Formula  Symmetry  Method  Estimated Stokes shift of Ce³⁺ [eV]  Estimated width of each of Ce³⁺'s two emission bands at 300 K [meV]
strontianite (SrCO3)  -  an estimate of Ce³⁺'s light (PBEsol ΔSCF and a learned potential's force constants)  0.31  227
GdNaO2  #141  an estimate of Ce³⁺'s light (r²SCAN+U ΔSCF and a learned potential's force constants)  0.38  262